First-principles data

Crystal  Symmetry  Case  expt.  Theory  Remark  Result
Mg₂Cu₂GaAl (100) surface  Ama2  -  -  RPBE  -  adsorption energy of atomic hydrogen at the GGA-RPBE level -0.01 eV; RPBE-calculated adsorption energy E_ads for CH₃ 0.66 eV; RPBE-calculated ΔE_ads(H) − ΔE_ads(CH₃) -0.66 eV
ZnTe:P,S ([P] = 10^19.87 cm⁻³, [S] = 10^19.5 cm⁻³) grown at 1000 °C with anion share 0.32  -  -  -  HSE (33% exchange) defect energies with mass action  -  base-10 logarithm of the hole concentration per cm³ 19.84; log10 of the compensating charge density in e/cm³ 18.46; solid solubility as log10(atoms/cm³) 19.53; dopant chemical potential relative to saturation 0.173 eV
ZrCoNiSi₂  P4/nmm  -  -  r2SCAN  -  calculated electronic band gap 0.00 eV
NaPaO3  Pnma  -  -  r2SCAN+rVV10  -  formation energy from the elements -3.33 eV per atom
TlSbO₃  P3̄1c  Ge-for-Sb substitution  -  r2SCAN+rVV10, against HSE06's band edges  -  position of the defect's donor level below E_CBM 3.24 eV
NiIr2Zn  P4/mmm  -  -  r2SCAN  -  formation energy from the elements 0.00 eV per atom
Zr₂AsS₂  R3̄m  -  -  r2SCAN  -  formation energy from the elements -1.56 eV per atom
SrS2  C2/c  -  SrS2 (C2/c): band gap 2.47 eV (nanostructure, diffuse reflectance)  HSE06  -  calculated electronic band gap 2.50 eV
Si with 35% Ge, doped with 10^20 cm⁻³ Ga, grown at 400 °C  -  -  -  Ours   (r2SCAN)  an upper limit  log10 of the compensating charge density in e/cm³ 12
YRe2SiC  Cmcm  -  -  r2SCAN  -  theoretical density 10.75 g/cm³; energy above the convex hull of competing phases -29 meV per atom; energy of cohesion 6.84 eV per atom; N(EF) 0.43 per eV per atom
Ba2YInTe5  Cmc21  -  band gap 1.36 eV (powder, diffuse reflectance)  HSE06  -  calculated smallest direct band-gap energy Eg,dir 1.40 eV
La₂RuPt (111) surface  Pm3̄m  -  -  r2SCAN  -  surface energy γ 0.94 J/m²
LaCoGe  P4/nmm  no spin  LaCoGe (P4/nmm): volume 20.60 Å³/atom (diffraction)  r2SCAN  -  V/N 20.6 Å3/atom
Mn3ZnAl4  P4/nmm  -  -  r2SCAN  -  formation energy from the elements -0.23 eV per atom
Ru: the Ru(0001) surface with 1 O, 2 Ru and 1 H added, structure dc8448  -  -  -  Ours   (PBEsol)  -  energy relative to the starting structure -0.89 eV
aluminum containing trace zirconium at 520 °C under an applied +1 GPa  -  -  -  PBEsol barriers and modes in the five-frequency model  positive pressure is hydrostatic tension  decimal logarithm of the solute diffusion coefficient in square centimetres per second -13.33